formula & space group & system & observed & theory & remark & result \\
\hline
Hf2TiSe6 & C2/m & - & - & rVV10 & - & density of states within about 0.4 eV of the Fermi level 0.249 states/eV per atom; highest zone-centre vibration of the computed cell 242.9 cm⁻¹ \\
BiGaO$_{3}$ & No. 8 & -1% (001) biaxial strain & - & HSE06 & - & volume 13.0 Å³/atom \\
Fe$_{6}$InPb$_{5}$ & No. 44 & - & - & PBEsol & - & formation energy 0.29 eV/atom \\
LaAgF4 & P4/mmm & - & - & PBEsol & - & elastic constant C33 93.92 GPa; elastic constant C44 11.77 GPa; median energy of the optical transitions 10.94 eV; Poisson's ratio (Hill average) 0.368; longitudinal speed of sound in a polycrystal 4.261 km/s; transverse speed of sound in a polycrystal 1.946 km/s \\
CaSb$_{2}$ZrO$_{6}$ & No. 146 & - & - & PBEsol & - & bulk modulus 33 GPa \\
BaWO$_{3}$ & No. 221 & - & - & HSE06 & - & volume 13.0 Å³/atom \\
tetragonal YC$_{2}$ & - & -1% (001) biaxial strain & - & HISS & without LO-TO splitting & highest zone-center phonon frequency 1778 cm-1 \\
WAg$_{5}$ & No. 155 & - & - & HSE06 & - & density of states within about 0.2 eV of the Fermi level 0.679 states/eV per atom; shear modulus (Hill average) 34.93 GPa; Young's modulus (Hill average) 95.93 GPa; elastic constant C11 215.1 GPa; elastic constant C12 112.2 GPa; elastic constant C13 75.55 GPa \\
cubic spinel MgV$_{2}$O$_{4}$ & - & -1.6% [001] uniaxial strain & unstrained MgV2O4 (Fd-3m): volume 10.66 Å³/atom (diffraction) & PBEsol & not the ground state & volume 10.4 Å³/atom \\
ordered LaRuGe$_{0.5}$Si$_{0.5}$ & No. 99 & under an applied pressure of 4 GPa & - & CHGNet 0.3.0 (machine-learned potential) & - & volume 20.7 Å³/atom \\
zinc-blende BeSe & No. 216 & +1.5% [001]/[110] shear strain & unstrained BeSe (zincblende, F-43m): smallest direct gap 5.5 eV (direct gap at zone centre) & DD-RSH-CAM & - & theoretical smallest direct gap 5.731 eV \\
SnC & P63mc & - & - & r2SCAN & - & density 6.747 g/cm³; mean distance to the nearest neighbour 2.185 Å; lattice constant a 3.569 Å; lattice constant c 11.67 Å; mean distance from the Sn site to its 4 nearest neighbours 2.186 Å \\